First-principles data

Task: estimate the r2SCAN+rVV10 result for Pnma Ni2Si(001) on F-43m CuI(100), fit 2.
Answer: d<sub>min</sub> (film–substrate) 2.34 Å and interfacial dipole shift -0.139 eV

Task: estimate the r2SCAN+rVV10 result for R-3 BaSnF6(11-20) on P-3m1 CaMg2As2(0001).
Answer: W<sub>sep</sub> 0.673 J m-2, d<sub>min</sub> (film–substrate) 1.88 Å and interfacial dipole shift -0.129 eV

Q: What does r2SCAN+rVV10 with HSE06 band edges give for a P6<sub>3</sub>/mmc Ru (10-10) contact on Fm-3m BaF<sub>2</sub> (111), lattice match 2 (remark: this method failed a lab check: a barrier's change between two metals on one substrate)?
A: The n-type barrier height is 3.02 eV and the p-type barrier height is 5.81 eV.

Task: estimate the r²SCAN result for inverse spinel Mg<sub>2</sub>O<sub>4</sub>Sn (Imma, #74).
Answer: bulk elastic modulus 147 GPa

Task: estimate the r2SCAN+rVV10 with HSE06 band edges result for the Fm-3m NaF (100)/Pbam Ca<sub>2</sub>SnO<sub>4</sub> (101) interface.
Answer: barrier height for holes going from NaF to Ca<sub>2</sub>SnO<sub>4</sub> -2.83 eV and barrier height for electrons going from Ca<sub>2</sub>SnO<sub>4</sub> to NaF 1.53 eV

Task: estimate the r2SCAN+rVV10 with HSE06 band edges result for the Fm-3m Mg<sub>2</sub>Si (111)/Pnma SrCaSi (100) interface.
Answer: barrier height for holes going from Mg<sub>2</sub>Si to SrCaSi 0.355 eV and barrier height for electrons going from SrCaSi to Mg<sub>2</sub>Si 0.0510 eV

Task: estimate the r2SCAN+rVV10 result for R-3 CaPtF<sub>6</sub> (01-12) with a P2<sub>1</sub>/c MoO<sub>2</sub> (100) overlayer (remark: this method failed a lab check: work of separation).
Answer: W<sub>sep</sub> 1.22 J m-2

Q: What does r2SCAN+rVV10 give for Cmc2<sub>1</sub> Si<sub>2</sub>N<sub>2</sub>O (100) with a P6<sub>3</sub>mc AlN (11-20) overlayer, lattice match 3?
A: The d<sub>min</sub> (film–substrate) is 1.75 Å.

Task: estimate the a dielectric-dependent hybrid + SOC result for the PbHf<sub>x</sub>Ge<sub>1−x</sub>O<sub>3</sub> (x = 0.5)/NaSbO<sub>3</sub> interface, strained to LSAT (001).
Answer: barrier height for holes going from PbHf<sub>0.5</sub>Ge<sub>0.5</sub>O<sub>3</sub> to NaSbO<sub>3</sub> 1.80 eV, calculated band gap E<sub>g</sub> of PbHf<sub>0.5</sub>Ge<sub>0.5</sub>O<sub>3</sub> 3.13 eV and calculated band gap E<sub>g</sub> of NaSbO<sub>3</sub> 3.63 eV

Q: What does r2SCAN+rVV10 with HSE06 band edges give for the R-3m NaYS<sub>2</sub> (0001)/C2/c Ta<sub>2</sub>O<sub>5</sub> (110) interface?
A: The barrier height for holes going from NaYS<sub>2</sub> to Ta<sub>2</sub>O<sub>5</sub> is 1.61 eV and the barrier height for electrons going from Ta<sub>2</sub>O<sub>5</sub> to NaYS<sub>2</sub> is 0.103 eV.

Q: What does r2SCAN+rVV10 give for Nb (110) on a MgAl<sub>2</sub>O<sub>4</sub> (001) (spinel structure) substrate (remark: this method failed a lab check: a work of adhesion's change between two substrates)?
A: The W<sub>sep</sub> is 0.990 J m-2, the interfacial work of adhesion (bounded above by 2γ of the metal) is 0.987 J m-2 and the contact angle is 127 deg.

Task: estimate the r²SCAN result for Ru<sub>2</sub>TaZn (Fm-3m, #225).
Answer: mean atomic volume 14.5 Å3/atom

Q: What does r2SCAN+rVV10 give for C2/m As<sub>2</sub>Te<sub>3</sub> (001) with a P-3m1 SnS<sub>2</sub> (0001) overlayer?
A: The W<sub>sep</sub> is 0.232 J m-2, the d<sub>min</sub> (film–substrate) is 3.20 Å and the interfacial dipole shift is 0.473 eV.

Q: What does r2SCAN+rVV10 give for C2/c Ba<sub>2</sub>ZnO<sub>3</sub> (001) with a P4/nmm LaOBr (001) overlayer?
A: The W<sub>sep</sub> is 0.276 J m-2, the d<sub>min</sub> (film–substrate) is 3.23 Å and the interfacial dipole shift is 0.171 eV.

Task: estimate the r2SCAN+rVV10 result for Fm-3m SrO (100) with a Fm-3m LaMg<sub>3</sub> (100) overlayer.
Answer: d<sub>min</sub> (film–substrate) 2.12 Å and interfacial dipole shift 2.64 eV

Q: What does r2SCAN+rVV10 with HSE06 band edges give for the R-3m NaInSe<sub>2</sub> (10-11)/R-3m TlErS<sub>2</sub> (0001) interface (remark: 4f levels left out)?
A: The barrier height for holes going from NaInSe<sub>2</sub> to TlErS<sub>2</sub> is -0.829 eV and the barrier height for electrons going from TlErS<sub>2</sub> to NaInSe<sub>2</sub> is -0.860 eV.

Q: What does a dielectric-dependent hybrid + SOC give for the β-Al<sub>x</sub>In<sub>1−x</sub>GaO<sub>3</sub> (x = 0.75)/β-Al<sub>1.25</sub>In<sub>0.5</sub>Ga<sub>0.25</sub>O<sub>3</sub> interface, strained to β-Al<sub>1.25</sub>In<sub>0.5</sub>Ga<sub>0.25</sub>O<sub>3</sub> (−201) (remark: this method failed a lab check: barrier for holes)?
A: The barrier height for holes going from β-Al<sub>0.75</sub>In<sub>0.25</sub>GaO<sub>3</sub> to β-Al<sub>1.25</sub>In<sub>0.5</sub>Ga<sub>0.25</sub>O<sub>3</sub> is -0.0175 eV.

Task: estimate the r2SCAN+rVV10 with HSE06 band edges result for the Fm-3m NaCl (110)/Fd-3m La<sub>2</sub>Zr<sub>2</sub>O<sub>7</sub> (110) interface.
Answer: barrier height for holes going from NaCl to La<sub>2</sub>Zr<sub>2</sub>O<sub>7</sub> -0.758 eV and barrier height for electrons going from La<sub>2</sub>Zr<sub>2</sub>O<sub>7</sub> to NaCl 0.381 eV

Q: What does HSE06 + SOC give for the In<sub>0.5</sub>Ga<sub>0.5</sub>As<sub>0.9375</sub>Sb<sub>0.0625</sub>/Al<sub>0.1875</sub>Ga<sub>0.8125</sub>As<sub>0.5625</sub>Sb<sub>0.4375</sub> interface, strained to InP (001)?
A: The barrier height for electrons going from In<sub>0.5</sub>Ga<sub>0.5</sub>As<sub>0.9375</sub>Sb<sub>0.0625</sub> to Al<sub>0.1875</sub>Ga<sub>0.8125</sub>As<sub>0.5625</sub>Sb<sub>0.4375</sub> is 0.563 eV, the barrier height for holes going from In<sub>0.5</sub>Ga<sub>0.5</sub>As<sub>0.9375</sub>Sb<sub>0.0625</sub> to Al<sub>0.1875</sub>Ga<sub>0.8125</sub>As<sub>0.5625</sub>Sb<sub>0.4375</sub> is -0.190 eV, the calculated band gap E<sub>g</sub> of In<sub>0.5</sub>Ga<sub>0.5</sub>As<sub>0.9375</sub>Sb<sub>0.0625</sub> is 0.562 eV and the calculated band gap E<sub>g</sub> of Al<sub>0.1875</sub>Ga<sub>0.8125</sub>As<sub>0.5625</sub>Sb<sub>0.4375</sub> is 0.935 eV.

Q: What does r2SCAN+rVV10 with HSE06 band edges give for P-3m1 HfS2(0001) on I-42d AgGaS2(110)?
A: The barrier height for holes going from HfS<sub>2</sub> to AgGaS<sub>2</sub> is -0.405 eV and the barrier height for electrons going from AgGaS<sub>2</sub> to HfS<sub>2</sub> is -0.830 eV.

Q: What does r2SCAN+rVV10 give for F-43m ZnSe (110) with a Fm-3m Pt (110) overlayer?
A: The d<sub>min</sub> (film–substrate) is 2.40 Å and the interfacial dipole shift is 0.364 eV.

Q: What does r2SCAN+rVV10 give for Ga<sub>2</sub>Y (P6/mmm, #191) (partner: Al(001))?
A: The adhesion energy per unit area on Al(001) calculated with r2SCAN+rVV10 is 2.03 J m-2.

Q: What does r2SCAN+rVV10 give for P63mc CdS(10-10) on P63mc CdSe(10-10)?
A: The W<sub>sep</sub> is 0.929 J m-2, the d<sub>min</sub> (film–substrate) is 2.55 Å and the interfacial dipole shift is -0.123 eV.

Task: estimate the r2SCAN+rVV10 result for P-3m1 MgBr<sub>2</sub> (0001) with a Fm-3m KF (100) overlayer.
Answer: W<sub>sep</sub> 0.170 J m-2, d<sub>min</sub> (film–substrate) 3.34 Å and interfacial dipole shift -0.0712 eV

Q: What does r2SCAN+rVV10 give for F-43m InP (110) with a Pm-3m BaZrO<sub>3</sub> (110) overlayer?
A: The W<sub>sep</sub> is 1.24 J m-2, the d<sub>min</sub> (film–substrate) is 2.19 Å and the interfacial dipole shift is -1.11 eV.

Task: estimate the r2SCAN+rVV10 result for Fm-3m BaTe (100) with a Fm-3m Ni (100) overlayer (remark: this method failed a lab check: work of separation).
Answer: W<sub>sep</sub> 1.49 J m-2

Q: What does r2SCAN+rVV10 with HSE06 band edges give for Im-3m Ta(100) on Fm-3m BaTe(100) (remark: this method failed a lab check: a barrier's change between two metals on one substrate)?
A: The n-type barrier height is 0.116 eV and the p-type barrier height is 1.93 eV.

Q: What does r²SCAN give for N<sub>3</sub>NaSi<sub>2</sub> (P6<sub>1</sub>, #169)?
A: The mean atomic volume is 10.4 Å3/atom.
In experiments on N3NaSi2 (Cmc21), the volume is 10.59 Å³/atom (293 K, diffraction).

Q: What does HSE06 + SOC give for In0.4375Al0.3125Ga0.25As/Al0.125Ga0.875As0.1875Sb0.8125 on In0.375Al0.625As(001)?
A: The barrier height for electrons going from In<sub>0.4375</sub>Al<sub>0.3125</sub>Ga<sub>0.25</sub>As to Al<sub>0.125</sub>Ga<sub>0.875</sub>As<sub>0.1875</sub>Sb<sub>0.8125</sub> is 0.523 eV, the barrier height for holes going from In<sub>0.4375</sub>Al<sub>0.3125</sub>Ga<sub>0.25</sub>As to Al<sub>0.125</sub>Ga<sub>0.875</sub>As<sub>0.1875</sub>Sb<sub>0.8125</sub> is -0.878 eV, the calculated band gap E<sub>g</sub> of In<sub>0.4375</sub>Al<sub>0.3125</sub>Ga<sub>0.25</sub>As is 1.18 eV and the calculated band gap E<sub>g</sub> of Al<sub>0.125</sub>Ga<sub>0.875</sub>As<sub>0.1875</sub>Sb<sub>0.8125</sub> is 0.821 eV.

Task: estimate the r2SCAN+rVV10 result for P21/c TaON(111) on P2/c ScTaO4(11-1), fit 2.
Answer: W<sub>sep</sub> 2.74 J m-2, d<sub>min</sub> (film–substrate) 1.97 Å and interfacial dipole shift 0.104 eV

Task: estimate the r2SCAN+rVV10 with HSE06 band edges result for the I4<sub>1</sub>/amd LuPO<sub>4</sub> (110)/P4<sub>2</sub>/mnm SnO<sub>2</sub> (101) interface.
Answer: barrier height for holes going from LuPO<sub>4</sub> to SnO<sub>2</sub> -0.519 eV and barrier height for electrons going from SnO<sub>2</sub> to LuPO<sub>4</sub> 4.92 eV

Q: What does r2SCAN+rVV10 give for Fm-3m Cu (100) with an I4/mcm Ir<sub>3</sub>Si (001) overlayer?
A: The W<sub>sep</sub> is 4.71 J m-2, the d<sub>min</sub> (film–substrate) is 2.51 Å and the contact potential difference (CPD) is 0.872 eV.